Simulation summary

CaCoGeSi2 in No. 107
functional: mBEEF
volume: 16.2 A^3/atom

Pt3Cd2 in No. 12
functional: GGA-PBEsol
volume: 16.3 A^3/atom

Ba2Ir2RhAuB4 in No. 21
functional: GGA-PBEsol
volume: 17.2 A^3/atom

MgCu2SiS4 in Pmn21, -3.6% biaxial strain in the (010) plane
functional: SCAN+rVV10
volume: 17.7 A^3/atom
measured: unstrained MgCu2SiS4 (Pmn21): volume = 18.83 Å³/atom (293 K, diffraction)

MnGeF6 in No. 2
functional: PET-OMat-S (machine-learned potential)
volume: 13.9 A^3/atom

Hf2MoIn in P4/mmm, at 4 GPa
functional: optB86b-vdW
volume: 19.2 A^3/atom

MgZn3S3Te in No. 156
functional: DFT-LDA
volume: 21.8 A^3/atom

SrSb2SnO6 in R3, +4.5% uniaxial strain along [0001]
functional: GGA-PBEsol
volume: 17.7 A^3/atom

Co2NiGe2 in No. 160, pressurized to 4 GPa
functional: r²SCAN
volume: 11.5 A^3/atom

TaNi5 in No. 216
functional: r²SCAN
volume: 11.5 A^3/atom

Ta4ZrNb in P2/m
functional: GGA-PBEsol
volume: 18.3 A^3/atom

NbPt2 in No. 71, +0.8% (001) biaxial strain
functional: PET-MAD-S 1.6 (machine-learned potential)
volume: 16.1 A^3/atom
measured: unstrained NbPt2 (Immm): volume = 15.60 Å³/atom (diffraction)

InAl3N2As2 in No. 156, pressurized to 20 GPa
functional: GGA-PBEsol
volume: 15.0 A^3/atom

PbSn in No. 166, uniaxial strain ∥ [1-100]: -2%
functional: PET-OMat-S (machine-learned potential)
volume: 39.9 A^3/atom

AgTlI4 in No. 82, pressurized to 3 GPa
functional: PET-OMAD-S (machine-learned potential)
volume: 33.1 A^3/atom

CsTlY2Se4 in No. 187
functional: r2SCANh
volume: 30.7 A^3/atom

Ta2Mn2Ir3Rh in No. 69
functional: HSE12
volume: 15.0 A^3/atom

Sc2AlInO6 in P21/c
functional: r2SCAN+D3(BJ)
volume: 10.5 A^3/atom

MgLaCuAu in No. 160
functional: PET-MAD-S 1.6 (machine-learned potential)
volume: 22.2 A^3/atom

ZrMoSe3Te in No. 156, +1% (0001) biaxial strain
functional: DFT-LDA
volume: 22.9 A^3/atom

body-centered cubic elemental ruthenium
functional: r2SCAN-L
volume: 14.2 A^3/atom
measured: Ru (P63/mmc): volume = 13.57 Å³/atom (diffraction)

elemental nitrogen in No. 71, pressurized to 1.5 GPa
functional: vdW-DF3-opt1
volume: 16.1 A^3/atom

AlBP2 in No. 160
functional: PET-OMat-S+D3(BJ) (machine-learned potential)
volume: 15.7 A^3/atom

Pb3S2Se in No. 15, -1.6% (001) biaxial strain
functional: PET-OMat-S (machine-learned potential)
volume: 27.7 A^3/atom